Computed values

With rVV10, we obtain for PdTiZr2Te8 in Pm a V/N of 30 Å3/atom.

With r2SCAN, we obtain for a (100) slab of RbSb in P2_12_12_1 (t_film = 10.8 Å) an ionization potential of 3.1 eV.

Calculations on the (001) surface of Ti2TaSi6 in C222 (13.1 Å film) with PBEsol yield a D(E) averaged from about 0.2 eV below to about 0.2 eV above EF of 0.533 states/eV per atom.

With HSE06, we obtain for a film, in (110) orientation, of CoIr2 (roughly 9 Å in thickness, corresponding to a {100} face of the cubic parent) a D(E) averaged from about 0.2 eV below to about 0.2 eV above EF of 0.575 states/eV per atom, a spin polarization around the Fermi energy of -2.55 % and a maximum local spin moment of 2.265 μ_B.

Calculations on a film, in (11-20) orientation, of SnPbTe2 (≈9-Å-thick layer, film plane {110} in the underlying cubic frame, outermost Te exchanged for Se) with r2SCAN yield an electron affinity χ of 3.8 eV.

Calculations on a sheet of ZrSn3Se8 in P2/m (1 layer) with HSE06+D3 yield a ⟨dNN⟩ of 2.695 angstrom, a vertical height h between the lowest and highest atoms of 3.161 angstrom, an a of 6.604 angstrom and a b-axis length of 7.630 angstrom.

With optB88-vdW, we obtain for AgAuHgO4 in P-1 a calculated Eg of 0.6 eV.

With rev-vdW-DF2, we obtain for a (110) slab of SrBaTe2 in P4/mmm (t_film = 17.0 Å) an ionization potential of 4.5 eV.

Calculations on neutral interstitial F (F_i) in RhNaRb2Br6 in P-3m1 (30-atom supercell) with r²SCAN+rVV10 yield a net magnetic moment of the simulation cell (spin only) of 1 μ_B and a maximum local spin moment of 0.287 μ_B.

Calculations on a Cl-for-O substitution (ClO) (4-fold site) in Zr3La4O12 in R-3 (substitution level 1/24) with PBEsol (remark: doubtful: the moment doesn't fit the electron count, so bands are partly filled on this k-mesh) yield a net magnetic moment of the simulation cell (spin only) of 0.785 μ_B and a maximum local spin moment of 0.084 μ_B.

Calculations on a neutral Na vacancy defect (VNa) in Ba2LiNaH6 in P4/mmm (vs. pure elements, 40 atoms/cell) with MACE-MPA-0 (machine-learned potential) yield a defect formation enthalpy ΔHf of 1.2 eV.

With TM, we obtain for a (110) slab of Pt2YMg in P4/mmm (t_film = 4.9 Å) (remark: doubtful: it includes the strain energy of another functional's geometry) a surface energy per unit area of 1.3 J/m^2.

Calculations on Co substituting for Al (site 3 of 3) in FeAl6 in Cmcm (1 in 24) with LDA (remark: doubtful: it includes the strain energy of another functional's geometry) yield an energy of substitution of 0.1 eV.

Calculations on an In-for-Zr substitution (InZr) in ZrRb2Cl4Br2 in C2/m (substitution level 1/4) with HSE06 yield a calculated widest gap in the density of states around EF of 4.011 eV and a maximum local spin moment of 0.147 μ_B. When undoped ZrRb2Cl4Br2 (alloy, Fm-3m) is measured, the optical gap is 3.78 eV (optical band gap).

With r2SCAN, we obtain for a (100) slab of copper carbodiimide in Cmcm (t_film = 4.5 Å) a D(E) averaged from about 0.4 eV below to about 0.4 eV above EF of 0.459 states/eV per atom.

With HSE06, we obtain for the (11-20) surface of Hg2Zn2SeTe3 in P3m1 (10.9 Å film) a calculated min. direct gap of 1.541 eV.

With HSE06, we obtain for TiZn2Ag4GeSe8 in C2 a formation enthalpy of -0.6 eV/atom.

Calculations on GaAl3Zn2Se8 in R-3m with HSE06 yield a formation enthalpy of -0.9 eV/atom.

Calculations on a Sc-for-Hf substitution (ScHf) in Al5NiHf in P4/mmm (substitution level 1/4) with LDA yield a D(E) averaged from about 0.4 eV below to about 0.4 eV above EF of 0.368 states/eV per atom.

With HSE06+D3, we obtain for a sheet of MgSnAt4 in C2/m (1 layer) a ⟨dNN⟩ of 3.077 angstrom, a vertical height h between the lowest and highest atoms of 3.711 angstrom, an a of 4.407 angstrom and a b-axis length of 7.787 angstrom.

With r2SCAN, we obtain for a Hg-for-Cu substitution (HgCu) in stannite-type ZnCu2GeTe4 (substitution level 1/8) an a of 6.095 angstrom, a unit-cell parameter c of 12.06 angstrom, an avg. dopant–NN distance (4 neighbors) of 2.799 angstrom and a ΔV/V (per-atom volumes) of 2.895 %.

With PBEsol, we obtain for a (101) slab of Ru5V4Sc in P4/mmm (t_film = 11.8 Å) a D(E) averaged from about 0.2 eV below to about 0.2 eV above EF of 0.943 states/eV per atom.

Calculations on an atomically thin sheet of Tl2O2ClBr in Pmm2 (2 monolayers) with HSE06+D3 yield a ⟨dNN⟩ of 2.350 angstrom, a vertical height h between the lowest and highest atoms of 14.66 angstrom and a mean interlayer spacing ⟨d⟩ of 8.719 angstrom.

With r²SCAN+SOC, we obtain for a neutral Mo-on-Ta antisite (MoTa) in Mo2W5Ta in I4/mmm (32-atom supercell) a D(E) averaged from about 0.4 eV below to about 0.4 eV above EF of 0.408 states/eV per atom.

With HSE06, we obtain for the (100) surface of Cs2AuBr7 in I4/mmm (11.9 Å film) a calculated Eg of 2.1 eV.

Calculations on Cu3Ir in R-3m with r2SCAN yield a formation enthalpy of 0.1 eV/atom.

Calculations on a Sb-for-In substitution (SbIn) (4-fold site) in indium monotelluride-I (substitution level 1/16) with PBE0 (remark: doubtful) yield a calculated widest gap in the density of states around EF of 0.814 eV and a calculated HOMO-LUMO energy gap ΔEHL of 0.814 eV. In the lab, undoped InTe (I4/mcm) shows a band gap of 0.22 eV (polycrystal, optical absorption).

Calculations on a (11-20) slab of CuNiSr2P2 in P-6m2 (t_film = 9.9 Å) with HSE06 yield a work function of 3.4 eV.

With PBEsol, we obtain for the (010) surface of PdAgS4 in P2/c (3.9 Å film) a D(E) averaged from about 0.2 eV below to about 0.2 eV above EF of 0.394 states/eV per atom.

Calculations on Ni substituting for Si in Y3FeAl3Si2 in P-62m (1 in 6) with PBEsol yield a D(E) averaged from about 0.4 eV below to about 0.4 eV above EF of 0.627 states/eV per atom.

With r2SCAN, we obtain for a (11-20) slab of CuPt3 in R-3m (t_film = 5.4 Å) a surface energy per unit area of 2.2 J/m^2.

Calculations on Pb4SrS5 in Immm with r2SCAN (remark: doubtful) yield an electron effective mass of 0.44 m₀.